When trigonal BaIrSiO₆ (P312) is calculated with HSE06, the volume is 13.7 Å³/atom. We ran PET-OMat-S (machine-learned potential) on triclinic calcium pyrotantalate (Ca₂Ta₂O₇) (P-1) and found that its volume is 15.4 Å³/atom. In experiments on Ca2Ta2O7 (Fd-3m), the volume is 12.67 Å³/atom (diffraction). When tetragonal LuNi₂Si₂ (I4/mmm) is calculated with HSE03+SOC, the volume is 14.4 Å³/atom. When hexagonal KTlSi (P-6m2) is calculated with r²SCAN+D4, the volume is 31.7 Å³/atom. We ran HSE06 on monoclinic CsKCd₂As₂ (C2/m) and found that its volume is 32.9 Å³/atom. When Cu (Fm-3m) is calculated with r²SCAN+rVV10, the volume is 11.3 Å³/atom. Measurements on it find a volume of 11.58 Å³/atom (diffraction). When beta-gallium oxide (C2/m) (-1% uniaxial strain along [010]) is calculated with PET-MAD-S 1.6 (machine-learned potential), the volume is 10.5 Å³/atom. In the lab, unstrained Ga2O3 (C2/m) shows a volume of 10.44 Å³/atom (273 K, diffraction). When tetragonal Ga₂AlBSb₄ (I-42m) is calculated with PBEsol+D3, the volume is 25.7 Å³/atom.